HSE06+D3(BJ) gives Ti3S5Se [R3] an average volume per atom of 18 A^3/atom.
SevenNet-l3i5 (machine-learned potential) predicts that RhPt2Ge2 [P-3m1] has an average volume per atom of 17 A^3/atom.
HSE06 predicts that BaMgSe2 [P6_3/mmc] has an average volume per atom of 27 A^3/atom.
PET-MAD-S 1.6 (machine-learned potential) predicts that cubic perovskite MgTlF3 has an average volume per atom of 14 A^3/atom.
r²SCAN gives ScGaAlN3 [I4mm] (+1.6% uniaxial strain along [001]) an average volume per atom of 10 A^3/atom.
r2SCAN+rVV10 predicts that Ta5Re [P4/mmm] has an average volume per atom of 17 A^3/atom.
OFR2 predicts that NiCu3Al2 [P-3m1] has an average volume per atom of 12 A^3/atom.
LDA predicts that Ga3AlAs2Sb2 [Pmm2] (+1.6% biaxial strain in the (100) plane) has an average volume per atom of 26 A^3/atom.
r2SCAN+D4 gives InGa3As2P2 [Amm2] an average volume per atom of 23 A^3/atom.
r²SCAN gives calcium pyrovanadate (Ca2V2O7) [P-1] (+3% uniaxial strain along [010]) an average volume per atom of 13 A^3/atom.
r2SCAN+D3(BJ) predicts that Li2H4O2BrI [Pmm2] (+0.5% uniaxial strain along [001]) has an average volume per atom of 14 A^3/atom.
PBEsol gives SrBiSbSnO6 [R3] an average volume per atom of 15 A^3/atom.
HISS predicts that LiPd2Cu9 [P-3m1] has an average volume per atom of 13 A^3/atom.
PET-MAD-S 1.6+D3(BJ) (machine-learned potential) gives KTaF6 [R-3m] an average volume per atom of 15 A^3/atom.
r²SCAN predicts that Sc7In [Fm-3m] has an average volume per atom of 24 A^3/atom.
rVV10 predicts that half-Heusler lithium zinc arsenide [F-43m] has an average volume per atom of 18 A^3/atom.
HSE06 predicts that AlB2-type magnesium diboride (-1.5% uniaxial strain along [11-20]) (remark: doubtful: the cell isn't fully relaxed) has an average volume per atom of 9 A^3/atom. Experimentally, unstrained MgB2 (P6/mmm) has a volume of 9.68 Å³/atom (diffraction).
PBEsol gives ScPdZn [Cmcm] an average volume per atom of 17 A^3/atom.
r²SCAN predicts that V4MoAl [P4/mmm] has an average volume per atom of 14 A^3/atom.
MACE-MPA-0+D3(BJ) (machine-learned potential) gives laitakarite (Bi4Se3) [R-3m] (-4.5% uniaxial strain along [1-100]) an average volume per atom of 30 A^3/atom. As measured, unstrained Bi4Se3 (R-3m) has a volume of 30.08 Å³/atom (diffraction).
MS1 gives WIn2PO8 [Cmmm] an average volume per atom of 11 A^3/atom.
r2SCAN+rVV10 gives Cu2GaAl3 [P-4m2] an average volume per atom of 16 A^3/atom.
optB88-vdW gives TlHgInCl6 [P312] (remark: doubtful: it relaxed to a cell whose proportions differ from the given one's by over 8%) an average volume per atom of 30 A^3/atom.
CAM-B3LYP predicts that Pb4CdSTe4 [R-3m] has an average volume per atom of 32 A^3/atom.
r²SCAN gives NbCoMo4 [Cmm2] an average volume per atom of 15 A^3/atom.
HSE06 gives HfMoSi2C4 [P3m1] an average volume per atom of 12 A^3/atom.
vdW-DF3-opt2 gives CaCuTeF [P4/nmm] (+1.5% biaxial strain in the (001) plane) an average volume per atom of 19 A^3/atom.
r2SCAN+SOC gives TiNb5 [Cmmm] (at 7.5 GPa) an average volume per atom of 17 A^3/atom.
optPBE-vdW gives infinite-layer SrCuO2 [P4/mmm] (+1.6% biaxial strain in the (001) plane) an average volume per atom of 14 A^3/atom.
MACE-MPA-0 (machine-learned potential) predicts that Cs2Ag2HfSe4 [C222] has an average volume per atom of 33 A^3/atom.
MACE-MPA-0 (machine-learned potential) predicts that BaGa2PbO6 [R-3] has an average volume per atom of 16 A^3/atom.
PBEsol gives Ca3SiO [Imma] an average volume per atom of 20 A^3/atom. As measured, Ca3SiO (Pnma) has a volume of 20.98 Å³/atom (diffraction).